| formula | space group | system | functional | remark | result | experiment |
|---|---|---|---|---|---|---|
| CrWO₄ | Cmmm | uniaxial strain ∥ [001]: +1.5% | PBE | - | lattice constant a 6.542 Å; unit cell dimension b 6.769 Å; lattice parameter c 2.923 Å; density 7.693 g/cm^3; mean NN distance 1.959 Å; shortest bond length from O to its first coordination sphere 1.928 Å | - |
| hexagonal-diamond Ge | P63/mmc | -0.8% biaxial strain in the (10-10) plane | MACE-MPA-0+D3(BJ) (machine-learned potential) | without LO-TO splitting | ω_max(Γ) 291 cm⁻¹ | unstrained Ge (4-layer polytype, P63/mmc): highest zone-centre phonon 299 cm⁻¹ (powder, Raman) |
| SnTaS₂Se₂ | P3m1 | - | PBE | - | calculated bandgap energy 0.00 eV | - |
| MnNaF₄ | Cmmm | - | PBEsol | - | net spin moment 0.67 μ_B/atom | - |
| InCdScO₄ | R3m | - | PBEsol | - | mean atomic volume 13.7 A^3/atom | - |
| Ga₃CoSr₂ | P6₃/mmc | - | PBE | - | ΔHf -0.28 eV atom⁻¹ | - |
| AlGaSb₂ | P3m1 | - | GW (G₀W₀@PBE) | - | calculated bandgap energy 0.74 eV | - |
| GeSi₅C₆ | Cm | fixed PbSi₅C₆ cell | GFN1-xTB (tight binding) | - | hole effective mass (harmonic mean over directions) 0.692 mₑ | - |